DFT results

[MS0] TiPtAl (space group P63/mmc): electronic DOS in a window of about ±0.2 eV centered on the Fermi energy = 0.600 states/eV per atom
[HSE12s] AgPt2Sc (space group I4/mmm, #139): electronic DOS in a window of about ±0.2 eV centered on the Fermi energy = 0.276 states/eV per atom, mean Fermi speed = 7.825 10⁵ m/s
[MVS] Pb2SiS4 (space group P21/m): electron band mass = 0.41 m_0
[r²SCAN+D3(BJ)] 1T-platinum(IV) sulfide (space group P-3m1, #164), at 6 GPa: atomic volume = 16.3 Å³ per atom; vs measured: PtS2 (P-3m1) at ambient pressure: volume = 18.26 Å³/atom (diffraction)
[r²SCAN] CaHOF (space group R3m): average electronic part of the relative permittivity = 2.174, n_avg (long-wavelength limit, mean over directions) = 1.474, signed birefringence (n_ε − n_ω) = -0.055
[GGA-PBEsol] Pb2AcKSe4 (space group I4/mmm, #139): elastic tensor component C13 = 13.42 GPa, elastic tensor component C33 = 102.9 GPa, elastic tensor component C44 = 12.41 GPa, VRH Poisson's ratio = 0.284, longitudinal acoustic velocity (polycrystalline average) = 3.386 km s⁻¹, polycrystalline shear wave velocity = 1.861 km s⁻¹
[r²SCAN] NaLuO2 (space group P63/mmc), +2% uniaxial strain along [1-100]: lowest zone-centre optic mode frequency (negative when imaginary) = 29.47 cm⁻¹, average electronic part of the relative permittivity = 3.417, n_avg (long-wavelength limit, mean over directions) = 1.849
[HSE06] GeTe3 (space group P4/mmm, #123) (remark: doubtful): electronic DOS in a window of about ±0.2 eV centered on the Fermi energy = 0.316 states/eV per atom, mean Fermi speed = 12.30 10⁵ m/s
[GGA-PBEsol] CsPbBr3 (cesium lead tribromide) (space group Cmcm, #63): formation energy per atom = -1.42 eV atom⁻¹
[GGA-PBEsol] ZnCaBaTe3 (space group Cmcm, #63), +6.75% shear strain between [001] and [100]: static ε_r = 15.1
[GGA-PBEsol] Al2Ga3TlN6 (space group P3m1, #156): atomic volume = 11.9 Å³ per atom
[HSE06+D3(BJ)] HfOI2 (space group Cm): maximum zone-centre vibrational frequency of the computational cell = 492.2 cm⁻¹
[PET-OMat-S (machine-learned potential)] NiAs-type titanium(II) sulfide (remark: without LO-TO splitting): highest Γ-point phonon frequency = 366 cm⁻¹
[GGA-PBEsol] AgAlSe2 (space group P3m1), -1.5% uniaxial strain along [1-100] (remark: without LO-TO splitting): highest Γ-point phonon frequency = 365 cm⁻¹
[PET-OMAD-S (machine-learned potential)] Ba2GeAl (space group R3m, #160): atomic volume = 37.0 Å³ per atom
[LDA] In2Sb2SeSTe4 (space group P2/m): electronic DOS in a window of about ±0.2 eV centered on the Fermi energy = 0.321 states/eV per atom